Compound & Space group & Case & Method & Remark & Result & measured \\
\hline
monoclinic InSiSe3 & C2/m, No. 12 & - & r2SCAN+rVV10 & - & volume 25 Å³ per atom & - \\
rhombohedral KCdBr3 & R-3, No. 148 & - & DFT-HSE06 & - & computed least direct gap 4.40 eV & - \\
trigonal TiSi2N4 & P-3m1, No. 164 & - & a learned potential, on a structure that the potential relaxed and DFT didn't & - & volume by a learned potential, on a structure that it relaxed and DFT didn't 10.18 Å³ per atom; formation energy by a learned potential, on a structure that it relaxed and DFT didn't -1.219 eV per atom; energy above rivals by a learned potential, on a structure that it relaxed and DFT didn't 130 meV per atom & - \\
ZnInSbTe & Pmn21 & - & DFT-HSE06 & - & computed band gap 1.1 eV & - \\
hexagonal In3GaS4 & P-6m2, No. 187 & - & DFT-r2SCAN & the crystal is unstable & energy to give off solid S 1.36 eV per S atom & - \\
LiMnTiBr6 & P312 & - & r2SCAN+U+rVV10 & the magnetic order is undecided & net moment 0.0 μB per atom & - \\
cubic NbCoRhAl & F-43m, No. 216 & - & DFT-r2SCAN & - & volume 14 Å³ per atom & - \\
monoclinic La2ReO5 & C2/m, No. 12 & - & DFT-r2SCAN & - & net moment 0.0 μB per atom & - \\
monoclinic NaNi2O4 & P2/m, No. 10 & - & DFT-r2SCAN & - & energy of formation -1.3 eV per atom & - \\
orthorhombic K3BP2 & Immm, No. 71 & - & DFT-HSE06 & - & computed band gap 2.2 eV & - \\
trigonal LiAlP2S6 & P312, No. 149 & element: Li & r2SCAN+rVV10, harmonic & - & lowest optical phonon at Γ (negative if imaginary) by r2SCAN 105 cm⁻¹; highest phonon at Γ without the LO shift by r2SCAN 578 cm⁻¹; lowest phonon among the waves that double the cell (negative if imaginary) by r2SCAN 43 cm⁻¹; most imaginary phonon (negative, or 0 if there is none) by r2SCAN 0 cm⁻¹; top of the phonon spectrum by r2SCAN 614 cm⁻¹; mean phonon frequency by r2SCAN 282 cm⁻¹ & - \\
tetragonal LaCo4Si4 & I4/m, No. 87 & - & DFT-PBE & - & shear modulus 57 GPa; Young's modulus 152 GPa & - \\
NiAs-type BaO & P63/mmc & - & a learned potential, harmonic, on a structure that the potential relaxed and DFT didn't & - & lowest optical phonon at Γ (negative if imaginary) by a learned potential 84 cm⁻¹; highest phonon at Γ without the LO shift by a learned potential 440 cm⁻¹; lowest phonon among the waves that double the cell (negative if imaginary) by a learned potential 52 cm⁻¹; most imaginary phonon (negative, or 0 if there is none) by a learned potential 0 cm⁻¹; top of the phonon spectrum by a learned potential 443 cm⁻¹; mean phonon frequency by a learned potential 184 cm⁻¹ & BaO (Fm-3m): highest zone-centre phonon = 146 cm⁻¹ (infrared TO mode) \\
monoclinic MnThNb2O8 & C2, No. 5 & - & r2SCAN+U & - & volume 13 Å³ per atom & - \\
monoclinic Na2RuTaO6 & P2_1/m, No. 11 & - & DFT-r2SCAN & - & density 6.26 g/cm³; energy above competing phases 18 meV/atom; cohesive energy 5.48 eV/atom & - \\
RbIO4 & I41/a & - & DFT-HSE06 & - & computed least direct gap 4.58 eV & - \\
monoclinic W3Se2Br12 & C2/m, No. 12 & - & r2SCAN+rVV10 & - & density 5.21 g/cm³; energy above competing phases 33 meV/atom; cohesive energy 3.37 eV/atom & - \\
orthorhombic Cs2CoSe2 & Ibam, No. 72 & - & r2SCAN+rVV10 & - & density 4.68 g/cm³; energy above competing phases -42 meV/atom; cohesive energy 3.41 eV/atom & - \\
orthorhombic SrCrO2 & Amm2, No. 38 & - & DFT-r2SCAN & - & density 5.02 g/cm³; cohesive energy 5.24 eV/atom & - \\
tetragonal ScCoSn & I4_1md, No. 109 & no spin & DFT-r2SCAN & - & energy of formation -0.2 eV per atom & - \\
hexagonal GdCo2Be3 & P6/mmm, No. 191 & - & DFT-r2SCAN & - & density 6.81 g/cm³; cohesive energy 4.23 eV/atom; states at Fermi level 0.66 per eV per atom & - \\
NaCrAs & Pnma & - & r2SCAN+rVV10 & - & net moment 1.3 μB per atom & - \\
triclinic AgSnF6 & P-1, No. 2 & - & DFT-PBE & - & density 4.28 g/cm³; energy above competing phases -34 meV/atom; cohesive energy 3.52 eV/atom & - \\
orthorhombic ThTaON2 & Pnma, No. 62 & - & DFT-r2SCAN & - & energy of formation -2.1 eV per atom & - \\
monoclinic CsSnF5 & C2/m, No. 12 & - & DFT-r2SCAN & - & computed band gap 5.6 eV & - \\
tetragonal InGaTe2 & I4/mcm, No. 140 & - & DFT-PBEsol & - & energy of formation -0.3 eV per atom & - \\
hexagonal ScHTe & P-6m2, No. 187 & - & r2SCAN+rVV10 & - & density 5.82 g/cm³; energy above competing phases -10 meV/atom; cohesive energy 4.11 eV/atom & - \\
monoclinic Cd2FeO4 & P2_1/c, No. 14 & double counting: following, kelvin: 600 & PBEsol+DMFT at 600 K, paramagnetic & - & gap of the paramagnet by DMFT 1.2 eV; paramagnet's largest lasting local moment along one axis by DMFT 3.9 μB; largest instantaneous local moment along one axis by DMFT 4.01 μB & - \\
rhombohedral CoReO4Br & R3m, No. 160 & - & DFT-r2SCAN & the magnetic order is undecided & net moment 0.0 μB per atom & - \\
TbPt4Cd3 & I4/mmm & - & DFT-r2SCAN & 4f moments left out & net moment 0.0 μB per atom & - \\
hexagonal ZnMoN2 & P-6m2, No. 187 & - & DFT-r2SCAN & - & net moment 0.0 μB per atom & - \\
cubic Y3Au3Sb4 & I-43d, No. 220 & - & DFT-HSE06 & - & computed least direct gap 1.11 eV & - \\